Calculated properties

hexagonal NaSnN (space group P6$_{3}$mc) was studied in hybrid DFT (HSE06), where its calculated lowest direct band-gap energy E$_{dir}$ equals 2.267 eV.

Within DFT (r2SCAN), the (101) surface of Th2Cu (space group I4/mcm) (11.1 Å film) is found to have a surface energy of 1.29 J/m².

Within DFT (PBEsol), the (001) facet of orthorhombic TaW$_{2}$ (space group Fmmm) (film 20.2 angstroms in thickness) is found to have a mean NN distance of 2.716 Å, a height difference between the highest and lowest nuclei in the film of 17.92 Å and a minimum nearest-neighbour distance of 2.700 Å.

Tellurium replacing arsenic (Te$_\text{As}$) in tetragonal ordered InAs$_{0.5}$Sb$_{0.5}$ (space group P-4m2) (sublattice concentration 1/8) was studied in PBE+D3(BJ) (remark: doubtful: it includes the strain energy of another functional's geometry), where its substitutional energy equals 0.13 eV.

CuAu-ordered InAlAs2 (space group P-4m2) (under +3% of biaxial strain in the (001) plane) was studied in DFT (PBE), where its a equals 4.328 Å and its c equals 5.765 Å.

orthorhombic MoGeSi (space group Cmcm) was studied in DFT (r2SCAN), where its electronic density of states near the Fermi level (within about 0.4 eV) equals 0.148 states/eV per atom.

Aluminum replacing germanium (Al$_\text{Ge}$) in Ti$_{2}$CGe MAX phase (x_Al = 25%) was studied in LAK, where its electronic density of states near the Fermi level (within about 0.4 eV) equals 0.372 states/eV per atom.

Hf3SnSi2Ge2O16 (space group Pmm2) was studied in mBJ, where its CBM effective mass equals 0.44 m0.

orthorhombic tridymite (silica) (space group C222$_{1}$) was studied in DFT (PBE), where its a equals 5.042 Å, its lattice constant b equals 8.897 Å, its c equals 8.397 Å, its calculated density equals 2.119 g cm⁻³, its mean NN distance equals 1.620 Å and its minimum nearest-neighbour distance equals 1.616 Å. Measurements on it find a = 5.034, b = 8.755, c = 8.212 Å (diffraction, on the paper's own axes) and a density of 2.26 g/cm³ (α-tridymite, natural mineral).

Within MACE-MPA-0 (machine-learned potential), CoAuGeSi (space group Pmn21) is found to have an atomic volume of 15.0 A^3/atom.

The (001) facet of orthorhombic CsSi (cesium monosilicide) (space group Cmcm) (film 11.7 angstroms in thickness) was studied in SCAN, where its electronic density of states near the Fermi level (within about 0.2 eV) equals 0.270 states/eV per atom.

Within DFT-LDA, the neutral vacancy (V$_\text{Si}$) in silicon-I (32 atoms per supercell) is found to have a calculated HOMO-LUMO energy gap ΔE$_{HL}$ of 0.000 eV.